{"compound": "TiNbRuAl", "space_group": "F-43m", "method": "DFT (PBEsol)", "density of states within about 0.2 eV of the Fermi level [states/eV per atom]": 1.295, "mean Fermi velocity [10⁵ m/s]": 2.488}
{"compound": "AgLuTe2", "space_group": "No. 140", "method": "vdW-DF-C09", "remark": "doubtful: it includes the strain energy of another functional's geometry", "energy of formation [eV/atom]": -0.55}
{"compound": "AgO4I", "space_group": "I-42m", "method": "r²SCAN+rVV10", "lowest optical phonon at the zone centre (negative if imaginary) [cm⁻¹]": 82.69}
{"compound": "ordered PbSe0.2Te0.8", "space_group": "No. 139", "method": "DFT (PBE)", "calculated smallest direct gap [eV]": 0.592}
{"compound": "stannite CdCu2GeSe4", "space_group": "No. 121", "method": "r2SCAN meta-GGA", "energy of formation [eV/atom]": -0.42}
{"compound": "C15 ScAl2", "space_group": "Fd-3m", "system": "+1.5% biaxial strain in the (001) plane", "method": "PET-OMat-S (machine-learned potential)", "lowest optical phonon at the zone centre (negative if imaginary) [cm⁻¹]": 154.1}
{"compound": "SnAgCu2", "space_group": "No. 225", "method": "PET-OMat-S (machine-learned potential)", "remark": "without LO-TO splitting", "top optical phonon [cm-1]": 156}
{"compound": "Al3P2As", "space_group": "No. 156", "system": "uniaxial [0001] strain of -0.5%", "method": "DFT (PBEsol)", "calculated smallest direct gap [eV]": 1.737}
{"compound": "NdLa", "space_group": "R-3m", "system": "+1.5% biaxial strain in the (0001) plane, other dimensions held", "method": "DFT (PBE)", "net moment [μB/atom]": 2.10}
{"compound": "NbP", "space_group": "No. 109", "method": "r2SCAN meta-GGA", "elastic constant C44 [GPa]": 100.8, "Poisson's ratio (Hill average)": 0.255, "longitudinal speed of sound in a polycrystal [km/s]": 7.356, "transverse speed of sound in a polycrystal [km/s]": 4.217, "elastic Debye temperature [K]": 553.8, "experiment": "C44 = 109 GPa (tetragonal non-centrosymmetric, single crystal, 77 K, ultrasound pulse-echo)"}
{"compound": "Au2Cl3", "space_group": "No. 167", "method": "PET-OMAD-S (machine-learned potential)", "volume [Å³/atom]": 22.0}
{"compound": "ordered ZnS0.5Se0.5", "space_group": "No. 160", "method": "PBEsol+U", "hole mass (harmonic mean over directions) [m_e]": 0.353}
{"compound": "B5NP4", "space_group": "No. 8", "method": "PET-OMat-S (machine-learned potential)", "remark": "without LO-TO splitting", "top optical phonon [cm-1]": 892}
{"compound": "SnMgO2", "space_group": "No. 99", "system": "at a pressure of 2 GPa", "method": "PBE0@PBE", "calculated band gap [eV]": 2.55}
{"compound": "rock salt CsF", "system": "(001) in-plane biaxial strain of +2%", "method": "DFT (PBE)", "volume [Å³/atom]": 29.4, "experiment": "unstrained CsF (Fm-3m): volume = 27.11 Å³/atom (diffraction)"}
{"compound": "zinc blende InP", "system": "(001) in-plane biaxial strain of -0.5%", "method": "Vashishta (force field)", "volume [Å³/atom]": 25.2, "experiment": "unstrained InP (F-43m): volume = 25.03 Å³/atom (diffraction)"}
{"compound": "ordered In0.5Al0.5P0.5As0.5", "space_group": "No. 6", "method": "HSE06@PBE", "calculated band gap [eV]": 1.67}
{"compound": "Hg3S2Se", "space_group": "No. 44", "system": "at the lattice parameters of Cd3S2Se", "method": "Stillinger-Weber (force field)", "shear modulus (Hill average) [GPa]": 22.29, "Young's modulus (Hill average) [GPa]": 60.00, "Poisson's ratio (Hill average)": 0.346, "longitudinal speed of sound in a polycrystal [km/s]": 3.437, "transverse speed of sound in a polycrystal [km/s]": 1.669, "elastic Debye temperature [K]": 189.1}
{"compound": "VOF3", "space_group": "No. 76", "method": "PBE+D3(BJ)", "energy relative to the Pnc2 structure [meV/atom]": -101.5}
{"compound": "GaCu2Ag", "space_group": "No. 123", "system": "(001) in-plane biaxial strain of +2%", "method": "r2SCAN meta-GGA", "density of states within about 0.2 eV of the Fermi level [states/eV per atom]": 0.259, "mean Fermi velocity [10⁵ m/s]": 11.03, "mean in-plane stress, positive in tension [GPa]": 1.081}
{"compound": "KNaO", "space_group": "F-43m", "method": "DFT (PBEsol)", "remark": "doubtful", "hole mass (harmonic mean over directions) [m_e]": 4.119}
{"compound": "Zn2Sc3AlO8", "space_group": "R-3m", "system": "+2% biaxial strain in the (0001) plane", "method": "rigid-ion Morse (force field)", "volume [Å³/atom]": 11.6}
{"compound": "tetragonal rutile VO2", "system": "(001) in-plane biaxial strain of +0.8%", "method": "WC", "net moment [μB/atom]": 0.33}
{"compound": "In2NAs", "space_group": "No. 156", "system": "-1.5% (10-10) biaxial strain, out-of-plane dimension fixed", "method": "PET-OMAD-S (machine-learned potential)", "energy relative to the unstrained cell [meV/atom]": 5.407, "mean in-plane stress, positive in tension [GPa]": -2.783}